According to r2SCAN, zabuyelite (Li₂CO₃) has a K/μ of 2.21, a longitudinal wave velocity of 6.73 km/s, a S-wave velocity VS of 3.57 km/s, an average sound speed v_avg of 3.99 km/s, a TD of 558 K and a minimum lattice thermal conductivity κ_min of 1.7 W/(m K). At the r2SCAN level, Ru₅VTa₄ [P4/mmm] (remark: metallic, and in good metals electrons carry most of the heat) shows a K/μ of 3.32, a longitudinal wave velocity of 5.13 km/s, a S-wave velocity VS of 2.38 km/s, an average sound speed v_avg of 2.68 km/s, a TD of 322 K and a minimum lattice thermal conductivity κ_min of 0.89 W/(m K). At the r2SCAN level, Y3Ir2Si2 [Cmcm] (remark: metallic, and in good metals electrons carry most of the heat) shows a K/μ of 2.09, a longitudinal wave velocity of 4.96 km/s, a S-wave velocity VS of 2.68 km/s, an average sound speed v_avg of 3.00 km/s, a TD of 329 K and a minimum lattice thermal conductivity κ_min of 0.78 W/(m K). At the r2SCAN level, SnAuV₆ [Amm2] (remark: metallic, and in good metals electrons carry most of the heat) shows a K/μ of 2.35, a longitudinal wave velocity of 5.04 km/s, a S-wave velocity VS of 2.63 km/s, an average sound speed v_avg of 2.94 km/s, a TD of 353 K and a minimum lattice thermal conductivity κ_min of 0.93 W/(m K). At the r2SCAN level, clinopyroxene ScNaGe₂O₆ shows a K/μ of 1.69, a longitudinal wave velocity of 5.96 km/s, a S-wave velocity VS of 3.43 km/s, an average sound speed v_avg of 3.80 km/s, a TD of 489 K and a minimum lattice thermal conductivity κ_min of 1.3 W/(m K). At the r2SCAN+rVV10 level, IrTi₃Te₈ [R3̄m] (remark: metallic, and in good metals electrons carry most of the heat) shows a K/μ of 1.78, a longitudinal wave velocity of 2.75 km/s, a S-wave velocity VS of 1.56 km/s, an average sound speed v_avg of 1.73 km/s, a TD of 171 K and a minimum lattice thermal conductivity κ_min of 0.36 W/(m K). At the r2SCAN level, ScIrF6 [R-3] shows a K/μ of 1.02, a longitudinal wave velocity of 3.24 km/s, a S-wave velocity VS of 2.11 km/s, an average sound speed v_avg of 2.31 km/s, a TD of 290 K and a minimum lattice thermal conductivity κ_min of 0.73 W/(m K). According to r2SCAN, CaSc3Ga4 [P4/mmm] (remark: metallic, and in good metals electrons carry most of the heat) has a K/μ of 1.92, a longitudinal wave velocity of 5.03 km/s, a S-wave velocity VS of 2.79 km/s, an average sound speed v_avg of 3.11 km/s, a TD of 342 K and a minimum lattice thermal conductivity κ_min of 0.81 W/(m K). According to r2SCAN+U, Mg14ZnMnO16 [P4/mmm] has a K/μ of 1.35, a longitudinal wave velocity of 9.19 km/s, a S-wave velocity VS of 5.61 km/s, an average sound speed v_avg of 6.20 km/s, a TD of 873 K and a minimum lattice thermal conductivity κ_min of 2.5 W/(m K). At the r2SCAN level, Pt₃LaP [I4mm] (remark: metallic, and in good metals electrons carry most of the heat) shows a K/μ of 2.71, a longitudinal wave velocity of 4.27 km/s, a S-wave velocity VS of 2.12 km/s, an average sound speed v_avg of 2.38 km/s, a TD of 269 K and a minimum lattice thermal conductivity κ_min of 0.68 W/(m K). In the lab, Pt3LaP (tetragonal antiperovskite, P4/nmm) shows a Debye temperature of 218 K (ceramic, calorimetric, specific heat). According to r2SCAN, Sn₂Ni₄Sc₃ [P3̄m1] (remark: metallic, and in good metals electrons carry most of the heat) has a K/μ of 2.56, a longitudinal wave velocity of 5.02 km/s, a S-wave velocity VS of 2.54 km/s, an average sound speed v_avg of 2.85 km/s, a TD of 339 K and a minimum lattice thermal conductivity κ_min of 0.90 W/(m K). According to r2SCAN+rVV10, Y₃Te₂S₂ [C2/m] (remark: metallic, and in good metals electrons carry most of the heat) has a K/μ of 1.82, a longitudinal wave velocity of 4.43 km/s, a S-wave velocity VS of 2.49 km/s, an average sound speed v_avg of 2.77 km/s, a TD of 273 K and a minimum lattice thermal conductivity κ_min of 0.57 W/(m K).